How well do first-principles methods describe CdGa2O4 spinel?

Band gap. Calculations give 4.60 eV with DD-RSH-CAM with spin-orbit coupling, 1.67 eV with WC, 3.05 eV with HSE06@PBE, 1.69 eV with PBEsol, 1.98 eV with SCAN, 1.67 eV with LDA, 1.99 eV with MS1, 2.35 eV with r2SCAN+rVV10, 1.61 eV with PBE, 2.35 eV with r²SCAN, 3.40 eV with HSE06, 1.57 eV with PW91, 1.50 eV with rev-vdW-DF2 and 1.34 eV with rVV10. In the lab it is 3.5 eV (powder, diffuse reflectance).